First-principles data

With r2SCAN+rVV10, we obtain for orthorhombic SrGeOSe2 (P212121) a volume of 24.1 Å³ per atom.

Calculations on neutral B at an interstitial site (B_i) in rhombohedral zirconium nitride (Zr3N) (R-3c) (supercell of 32 atoms) with DFT (r2SCAN) yield a density of states within about 0.4 eV of the Fermi level of 0.697 states/eV per atom.

With r2SCAN+rVV10, we obtain for orthorhombic Nb5Ni intermetallic (Cmmm) a volume of 16.6 Å³ per atom. When Nb5Ni (Fd-3m) is measured, the volume is 16.44 Å³/atom (diffraction).

Calculations on a neutral Ga vacancy (site 3 of 3) in Ga2Al2PAs3 (Cm) (32-atom cell) with r2SCAN+D3(BJ)-ATM (remark: doubtful: the moment doesn't fit the electron count, so bands are partly filled on this k-mesh) yield a net spin moment of the cell of 1.556 μB and a largest spin moment on one atom of 0.334 μB.

With DFT (LDA), we obtain for a neutral Sr antisite on the Y site (Sr_Y) in cubic SrYPb6 intermetallic (Fm-3m) (supercell of 32 atoms) a density of states within about 0.4 eV of the Fermi level of 0.435 states/eV per atom.

With DFT (r2SCAN), we obtain for a neutral Al antisite on the Zn site (Al_Zn) in hexagonal Ti2ZnAl3 intermetallic (P63/mmc) (36-site supercell, all Δμ = 0 relative to the elemental phases) a defect formation energy of -0.07 eV.

Calculations on a neutral Cu vacancy in Ra2CuPoO6 (Fm-3m) (40-atom cell, from the pure elements) with hybrid DFT (HSE06) (remark: doubtful: it includes the strain energy of another functional's geometry) yield a defect formation energy of 2.99 eV.

With DFT-PBEsol, we obtain for a neutral S vacancy (site 9 of 9) in Sn8Ge2S9Se (P1) (40-atom cell) a mean outward shift of the defect site's first shell of neighbours of -0.052 Å and a largest shift of a host atom of 0.470 Å.